DFT results

1. Rb2Hg6S7 [P42nm]: r2SCAN+rVV10 formation energy from the elements -0.52 eV atom⁻¹
2. Ga2Li [#194]: r²SCAN electrical resistivity at 300 K 17.5 uOhm cm
3. half-Heusler YPdBi [F-43m]: r²SCAN ρ 8.98 g cm⁻³, cohesive energy 4.55 eV atom⁻¹
4. alpha-V2O5 [#59]: r2SCAN+rVV10 volume per atom 12.3 A^3/atom; vs observed: volume = 12.80 Å³/atom (292 K, diffraction)
5. Ti2HfGeO8 [#5]: r²SCAN incompressibility 183 GPa
6. SnCs2SbF [#160]: HSE06 with spin-orbit coupling single-axis share of the spin texture at the conduction band minimum in HSE06 50 %, CB-edge spin splitting Δ_c from HSE06 0.000 meV, HSE06+SOC band gap 1.20 eV, HSE06 share of the spin texture along one axis near the VBM 50 %, HSE06 spin splitting at the valence band maximum 33 meV, HSE06 linear spin-splitting constant α_VBM 0.65 eV Å
7. AlGa2Mg6LiTe9 [#21]: r2SCAN+rVV10 incompressibility 33 GPa
8. Ti3Mg2C2O3 [#166]: r²SCAN formation energy from the elements -2.17 eV atom⁻¹
9. Ga5SmNd2O12 [#142]: HSE06 (remark: 4f levels left out) calculated VBM–CBM gap 4.99 eV
10. CdBiBa2O6 [#148]: r²SCAN spin polarization P of the electric current (P < 0 for minority spin) 0.00 %, minimum directional plasma frequency 2.42 eV, largest principal value of the plasma frequency tensor 2.65 eV, ρλ product 25.4 10⁻¹⁶ Ω m², ρλ along the best axis 23.2 10⁻¹⁶ Ω m², ρ_0λ along the worst transport axis 26.6 10⁻¹⁶ Ω m²
11. ordered Hf1.5Ti2.5N5 [#12]: r²SCAN ρ 8.05 g cm⁻³, energy relative to the most stable decomposition products 25 meV atom⁻¹, cohesive energy 6.83 eV atom⁻¹, N(E_F) 0.23 per eV per atom
12. beta-Ga2O3 [#12], (100) facet: r²SCAN IP 7.31 eV
13. pyrochlore Pt2Y2O7, temperature: 300: Boltzmann equation in the hybrid HSE06 orientationally averaged κ_ph at T = 300 K from the BTE with HSE06 force constants 18.47 W/(m·K), lowest principal lattice thermal conductivity (LTC) at 300 K from an HSE06 phonon BTE calculation 18.47 W/(m·K), lattice thermal conductivity anisotropy ratio κ_max/κ_min at 300 K (BTE, HSE06) 1.00, mean relative phonon linewidth at 300 K (BTE, HSE06) 1.30 %, off-diagonal share of the lattice thermal conductivity at 300 K in an HSE06 BTE calculation 3.00 %
14. SnMg2Li6S6 [#148]: HSE06 hole Fermi surface complexity factor (HSE06) 6.2, HSE06 hole effective mass along the lightest direction 1.34 m₀, HSE06 hole effective mass along the heaviest direction 2.35 m₀, minimum same-k energy spacing between the topmost valence band and the next near the valence band maximum in HSE06 1.18 eV, assured hole complexity factor calculated with the HSE06 hybrid functional 6.2, assured DOS mass m_d* for holes from HSE06 5.28 m₀
15. Hf6Sc8ZnN15 [#12]: r²SCAN incompressibility 233 GPa
16. WRe8C [R3m]: r²SCAN formation energy from the elements 0.10 eV atom⁻¹